Within HSE06 hybrid DFT, BAs (space group Fmm2) is found to have a calculated lowest direct bandgap of 1.042 eV. As measured, BAs (zinc blende, F-43m) has a smallest direct gap of 4.12 eV (300 K, spectroscopic ellipsometry).
rutile-type SiO2 was studied in GW (G₀W₀@PBE), where its calculated lowest direct bandgap equals 8.323 eV. When SiO2 (P42/mnm) is measured, the optical gap is 8.75 eV (single crystal, 290 K, optical absorption threshold).
Within HSE06 hybrid DFT, zinc-blende CdTe (space group No. 216) (+1.5% equibiaxial strain in (001)) is found to have a calculated lowest direct bandgap of 1.493 eV. Experimentally, unstrained CdTe (F-43m) has a band gap of 1.45 eV (298 K).
ilmenite-type MgGeO3 was studied in HSE06@PBE, where its calculated lowest direct bandgap equals 5.827 eV. Experimentally, MgGeO3 (Pbca) has an optical gap of 5.68 eV (polycrystal, 295 K, diffuse reflectance).
Within GW (G₀W₀@PBEsol), cubic ZrPdSi (space group No. 216) is found to have a calculated lowest direct bandgap of 1.752 eV.
Within B3PW91, tetragonal Al3Sb2As (space group No. 119) is found to have a calculated lowest direct bandgap of 1.988 eV.
Within GGA-PBEsol, cubic K3Sb is found to have a calculated lowest direct bandgap of 0.891 eV. Measurements on it find a band gap of 1.4 eV (cubic, p-type photocathode).
w-BN was studied in r2SCAN meta-GGA, where its calculated lowest direct bandgap equals 8.943 eV. Measurements on BN (hexagonal (h-BN), P63/mmc) find a smallest direct gap of 6.45 eV (film, doped, 300 K, photocurrent excitation spectroscopy).
tetragonal AlB2N3 (space group No. 119) (-0.5% equibiaxial strain in (100)) was studied in HSE06@PBE, where its calculated lowest direct bandgap equals 4.953 eV.
Within HSE06@PBE, NaCl-type SrS (+1.5% equibiaxial strain in (001)) is found to have a calculated lowest direct bandgap of 4.021 eV. In the lab, unstrained SrS (NaCl type, Fm-3m) shows a smallest direct gap of 4.83 eV (single crystal, 2 K, direct gap at X point).
trigonal BeZnS2 (space group No. 156) (+3% strain along [0001], no Poisson relaxation) was studied in HSE06@PBE, where its calculated lowest direct bandgap equals 4.117 eV.
Within HSE06 hybrid DFT, stannite Cu2CdGeTe4 is found to have a calculated lowest direct bandgap of 0.343 eV.
Within MS2, InGaAlAs3 (space group Imm2) is found to have a calculated lowest direct bandgap of 0.933 eV.
Within rSCAN, wurtzite BP (-2.4% equibiaxial strain in (11-20)) is found to have a calculated lowest direct bandgap of 2.569 eV. As measured, BP (F-43m) has a smallest direct gap of 4.25 eV (film, photo- and electroreflectance).
Within GW (G₀W₀@PBE), antifluorite Na2Te is found to have a calculated lowest direct bandgap of 3.488 eV.
LiZnPS4 (space group I-4) (at 4.5 GPa) was studied in HSE06 hybrid DFT, where its calculated lowest direct bandgap equals 4.023 eV.